Calculated properties

formula	symmetry	system	lab value	functional	calculated E_g [eV]
SnSSe	P3m1	+1.2% uniaxial strain along [1-100]	SnSSe (alloy, P-3m1): band gap 1.59 eV (nanostructure, diffuse reflectance)	PBE+D3(BJ)	0.55
beta-PbF2	-	-	band gap 5.0 eV (CaF2 type, approximate)	HSE06@PBE	5.74
TiSrO3	No. 194	-	TiSrO3 (perovskite): band gap 3.2 eV (approximate value)	hybrid DFT (HSE06)	3.22
Al8AsP3Sb4	No. 160	-	-	HSE06@PBE	1.03